DFT results

Formula	Symmetry	Case	lab value	Method	Average volume per atom [A^3/atom]
2H-InAs	-	-	InAs (F-43m): volume = 27.79 Å³/atom (diffraction)	DFT-PBEsol	28.1
GaAlAsSb	P3m1, #156	+1.6% isotropic strain within the (0001) plane	-	DFT (LDA)	25.7
KLaSnNbO6	F-43m	at 2.5 GPa	-	PET-OMat-S (machine-learned potential)	13.6
ordered In0.5Ga0.5N	Cm, #8	-	-	DFT-PBEsol	13.3
Zr2N2S	P63/mmc	+3% uniaxial strain along [1-100]	unstrained Zr2N2S (P63/mmc): volume = 14.47 Å³/atom (diffraction)	DFT-r2SCAN	14.7
HfSiO4	F-43m, #216	-1% isotropic strain within the (001) plane	unstrained HfSiO4 (I41/amd): volume = 10.73 Å³/atom (diffraction)	SevenNet-l3i5 (machine-learned potential)	23.3
ordered In0.125Al0.875N	Cm, #8	ε_[100] = +0.8%, uniaxial	-	DFT-PBEsol	11.1
Ce2CoO4	I4/mmm, #139	-	-	MACE-MPA-0 (machine-learned potential)	13.3
ordered InP0.5As0.5	P-4m2, #115	ε_[001] = -1%, uniaxial	-	GFN1-xTB (tight binding)	27.2
LaPt3Ga2	P6/mmm, #191	+3% isotropic strain within the (0001) plane	-	MACE-MPA-0 (machine-learned potential)	19.3
GaVCSn	P3m1	-	-	DFT-PBE	17.6
ScIn3N4	Pm-3m	-3% biaxial strain in the (001) plane	-	SCAN	11.9